{"compound": "CdHg3Se2Te2", "space_group": "Cmm2", "system": "lattice fixed to that of MgHg3Se2Te2", "method": "DFT (PBEsol)", "calculated bandgap energy [eV]": 0.00}
{"compound": "Ta2AlC", "space_group": "R3m", "system": "lattice fixed to that of V2AlC", "method": "DFT (PBEsol)", "DOS within ~0.2 eV of E_F [states/eV per atom]": 0.243, "mean magnitude of the group velocity on the Fermi surface [10⁵ m/s]": 6.995, "directionally averaged bare plasma frequency [eV]": 5.668, "in-plane Drude plasma frequency [eV]": 6.665, "intraband plasma frequency ω_p (E ∥ c) [eV]": 2.748, "ρ × λ (directional average) [10⁻¹⁶ Ω m²]": 12.44}
{"compound": "LaRu2P2", "space_group": "Fmmm", "method": "PET-OMat-S (machine-learned potential)", "mean atomic volume [A^3/atom]": 17.8}
{"compound": "AlGa2PO7", "space_group": "Cm", "method": "r²SCAN+D4", "enthalpy of formation [eV per atom]": -2.53}
{"compound": "Hf3CN2", "space_group": "Immm", "method": "DFT (r2SCAN)", "electrical resistivity at 300 K [uOhm cm]": 12.6}
{"compound": "Sn6PbSi3", "space_group": "R3m", "method": "PET-OMAD-S (machine-learned potential)", "lowest optical phonon frequency at Γ (imaginary shown as negative) [cm-1]": 16.52}
{"compound": "double perovskite LiLa2NbO6", "system": "biaxially strained by -1% in the (001) plane", "expt.": "LiLa2NbO6 (P21/c): a = 5.616, b = 5.767 Å (293 K, neutron powder diffraction, on the paper's own axes)", "method": "DFT (r2SCAN)", "cell length a [Å]": 5.564, "cell length b [Å]": 5.720, "cell length c [Å]": 9.739, "mass density [g/cm3]": 6.162, "average nearest-neighbor distance [Å]": 2.080, "shortest center-to-vertex distance in the Nb coordination polyhedron [Å]": 1.979}
{"compound": "Sr2Ag3In", "space_group": "Cm", "system": "at 2 GPa", "method": "rev-vdW-DF2", "calculated bandgap energy [eV]": 0.00}
{"compound": "K4CaSnSe2Te2", "space_group": "Pm", "method": "PET-OMat-S+D3(BJ) (machine-learned potential)", "mean atomic volume [A^3/atom]": 40.1}
{"compound": "marcasite-type ruthenium ditelluride", "expt.": "volume 22.66 Å³/atom (diffraction)", "method": "hybrid DFT (HSE06)", "mean atomic volume [A^3/atom]": 22.5}
{"compound": "CsKOsO4", "space_group": "I-4", "method": "DFT (r2SCAN)", "mean atomic volume [A^3/atom]": 25.7}
{"compound": "Na3TeF", "space_group": "Pm-3m", "system": "at 6 GPa", "method": "HLE16", "⟨ε_∞⟩": 3.285, "isotropically averaged refractive index n(λ → ∞)": 1.813, "birefringence Δn (n_e − n_o)": 0.000}
{"compound": "Ru3Zn", "space_group": "I4/mmm", "method": "DFT (r2SCAN)", "DOS within ~0.2 eV of E_F [states/eV per atom]": 1.034, "mean magnitude of the group velocity on the Fermi surface [10⁵ m/s]": 4.027, "directionally averaged bare plasma frequency [eV]": 6.111, "in-plane Drude plasma frequency [eV]": 6.994, "ρ × λ (directional average) [10⁻¹⁶ Ω m²]": 6.375, "basal-plane ρλ [10⁻¹⁶ Ω m²]": 4.888}
{"compound": "LaLuV2O8", "space_group": "I-4m2", "method": "DFT (r2SCAN)", "remark": "without LO-TO splitting", "highest-frequency Γ mode without LO–TO splitting [cm-1]": 915}
{"compound": "Ca2LaTaO6", "space_group": "C2/m", "method": "DFT (r2SCAN)", "enthalpy of formation [eV per atom]": -3.38}
{"compound": "SrCa2P2", "space_group": "P-3m1", "method": "DFT (PBEsol)", "mean atomic volume [A^3/atom]": 27.7}
{"compound": "ordered CaSe0.8Te0.2", "space_group": "I4/m", "method": "PET-OMat-S+D3(BJ) (machine-learned potential)", "Hill shear modulus [GPa]": 32.73, "Hill Young's modulus E_H [GPa]": 80.29, "elastic stiffness c11 [GPa]": 106.0, "elastic stiffness c12 [GPa]": 25.26, "elastic stiffness c13 [GPa]": 15.87, "elastic stiffness c33 [GPa]": 114.0}
{"compound": "Ti3Mn2Fe", "space_group": "P4/mmm", "system": "+3% biaxial strain in the (001) plane", "method": "DFT (PBEsol)", "cell length a [Å]": 3.021, "cell length c [Å]": 8.660, "mass density [g/cm3]": 6.500, "average nearest-neighbor distance [Å]": 2.577, "shortest center-to-vertex distance in the Fe coordination polyhedron [Å]": 2.578, "longest Fe–X distance (X = first-shell neighbor) [Å]": 2.578}
{"compound": "Na2TeCl4I2", "space_group": "I4/m", "method": "DFT (r2SCAN)", "lowest optical phonon frequency at Γ (imaginary shown as negative) [cm-1]": -36.44, "⟨ε_∞⟩": 5.960, "isotropically averaged refractive index n(λ → ∞)": 2.441}
{"compound": "InGaAlP3", "space_group": "Pmm2", "method": "hybrid DFT (HSE06)", "calculated bandgap energy [eV]": 2.23}
{"compound": "LiNbO3-type magnesium metasilicate", "system": "pressure: 6 GPa", "expt.": "MgSiO3 (enstatite, Pbca) at ambient pressure: band gap 8.8 eV (300 K, normal-incidence specular reflectance)", "method": "M06", "calculated direct gap E_g,dir [eV]": 8.963}
{"compound": "P", "space_group": "R-3m", "system": "at 6 GPa", "method": "HSE06+D3", "change in cell volume [%]": -34.40}
{"compound": "CaBeSbH", "space_group": "P3m1", "method": "LAK", "enthalpy of formation [eV per atom]": -0.56}
{"compound": "Bi2WO6 (bismuth tungsten oxide)", "space_group": "Aea2", "method": "DFT (r2SCAN)", "lowest optical phonon frequency at Γ (imaginary shown as negative) [cm-1]": -35.08, "⟨ε_∞⟩": 5.659, "isotropically averaged refractive index n(λ → ∞)": 2.379}
{"compound": "ZrFeNiSi2", "space_group": "I-4m2", "method": "DFT (r2SCAN)", "enthalpy of formation [eV per atom]": -0.66}
{"compound": "CaYPd4Ga2", "space_group": "P-6m2", "method": "MACE-MPA-0 (machine-learned potential)", "Hill shear modulus [GPa]": 32.45, "Hill Young's modulus E_H [GPa]": 84.63, "elastic stiffness c11 [GPa]": 133.2, "elastic stiffness c12 [GPa]": 68.69, "elastic stiffness c13 [GPa]": 43.84, "elastic stiffness c33 [GPa]": 90.58}
{"compound": "BaPdCuGa", "space_group": "R3m", "system": "biaxially strained by -1.5% in the (0001) plane", "method": "r²SCAN+SOC", "remark": "doubtful", "energy difference ΔE with respect to the unstrained lattice [meV atom⁻¹]": 5.325}
{"compound": "HgIn2PbCl4", "space_group": "C2/m", "method": "hybrid DFT (HSE06)", "electron effective mass [m0]": 0.43}
{"compound": "thoreaulite (SnTa2O6)", "method": "HISS+SOC", "calculated direct gap E_g,dir [eV]": 3.406}
{"compound": "Na2Bi2O2SSe", "space_group": "P4mm", "system": "-1.5% uniaxial strain parallel to [001]", "method": "OFR2", "energy difference ΔE with respect to the unstrained lattice [meV atom⁻¹]": 1.259, "tension-positive uniaxial stress [GPa]": -1.093}
{"compound": "RaSnO3", "space_group": "Pm-3m", "method": "DFT (PBEsol)", "lowest optical phonon frequency at Γ (imaginary shown as negative) [cm-1]": 123.2, "birefringence Δn (n_e − n_o)": 0.000}
{"compound": "Fe2BC", "space_group": "Amm2", "method": "DFT (r2SCAN)", "DOS within ~0.2 eV of E_F [states/eV per atom]": 0.468, "mean magnitude of the group velocity on the Fermi surface [10⁵ m/s]": 3.346, "near-E_F spin polarization [%]": -47.42, "maximum local spin moment [μB]": 2.740}